Task: estimate the vdW-DF-cx result for Ba2LaNbO6 (C2/m).
Answer: average volume per atom 16.0 A^3/atom
In experiments on Ba2LaNbO6 (C2/m), the volume is 16.10 Å³/atom (diffraction).

Task: estimate the GFN1-xTB (tight binding) result for ordered Sn0.3125Ge0.6875 (P3m1, no. 156).
Answer: average volume per atom 26.7 A^3/atom

Q: What does r²SCAN give for ordered In0.75Ga0.25Te (I422, no. 97) ((110) in-plane biaxial strain of -1.5%)?
A: The average volume per atom is 31.5 A^3/atom.

Task: estimate the Tersoff (force field) result for 18H-SiC.
Answer: average volume per atom 9.8 A^3/atom
As measured, SiC (R3m) has a volume of 10.33 Å³/atom (diffraction).

Q: What does GGA-PBE give for cubic SrZrO3 (at p = 3 GPa)?
A: The average volume per atom is 14.3 A^3/atom.
In experiments on SrZrO3 (Pnma) at ambient pressure, the volume is 13.79 Å³/atom (diffraction).

Task: estimate the PET-OMat-S (machine-learned potential) result for Be (P63/mmc).
Answer: average volume per atom 7.8 A^3/atom
In experiments on it, the volume is 8.11 Å³/atom (diffraction).

Q: What does WC give for löllingite-type RuAs2?
A: The average volume per atom is 16.7 A^3/atom.
When RuAs2 (Pnnm) is measured, the volume is 16.61 Å³/atom (diffraction).

Q: What does PET-MAD-S 1.6 (machine-learned potential) give for F8 Pd1 Pt1 (C2, no. 5) (-0.5% uniaxial strain parallel to [100])?
A: The average volume per atom is 12.7 A^3/atom.